First-principles data

TaWTe4 (space group Pmn21) by r2SCAN+rVV10 => total magnetic moment per atom 0.00 μB per atom
RbFe2OCl5 (space group #2) by r2SCAN+U => calculated Eg 2.56 eV
Gd2PdO4 (space group #139) by DFT-r2SCAN => total magnetic moment per atom 0.00 μB per atom
Zr2Al (space group #189) by DFT-r2SCAN => ρ 5.45 g/cc, formation energy with respect to competing phases 81 meV/atom, cohesive energy 5.31 eV/atom, DOS at the Fermi level 0.89 per eV per atom; vs observed: Zr2Al (phase not stated): density = 5.654 g/cm³ (X-ray density)
K2Bi2MnTe5 (space group #8) by DFT-r2SCAN => ρ 5.55 g/cc, cohesive energy 2.76 eV/atom
Cs3K2Au5 (space group #166) by DFT-r2SCAN => atomic volume 35.9 Å³ per atom
hexagonal diamond elemental silicon by DFT-r2SCAN => calculated minimum direct energy gap 1.36 eV; vs observed: Si (phase not stated): smallest direct gap = 3.4 eV (4 K)
TbMn2Ge2 (space group #139) by DFT-PBE (remark: 4f moments left out) => total magnetic moment per atom 0.00 μB per atom
KCoCrF6 (space group #216), transition: Curie by r2SCAN+U fit to orders, Monte Carlo => TC (energy-mapping method) 75 K
(H2OCl)(SO3Cl) (space group #8) by r2SCAN+rVV10 => calculated minimum direct energy gap 3.65 eV
Ca3LaCu (space group #166) by DFT-r2SCAN => atomic volume 38.2 Å³ per atom
CaCu2O4 (space group I41/a), no spin by DFT-PBE => ρ 4.82 g/cc, cohesive energy 4.36 eV/atom
Ti5Ga3 (space group #140), compare: elements by DFT (LDA) => LDA equilibrium volume 15.19 Å³ per atom, E_f (LDA) -0.467 eV/atom, maximum local magnetic moment (LDA) 0.00 μB; vs observed: Ti5Ga3 (P63/mcm): volume = 16.55 Å³/atom (diffraction)
gadolinium nickel borocarbide (space group #139) by DFT-r2SCAN => stabilisation of the most favourable collinear or non-collinear magnetic structure with respect to FM 0.0 meV per magnetic atom
NiMnF8 (space group Imm2) by DFT-r2SCAN => ρ 4.01 g/cc, formation energy with respect to competing phases 0 meV/atom, cohesive energy 3.56 eV/atom
Ru2SiSe4 (space group #227) by DFT-r2SCAN => bulk modulus 87 GPa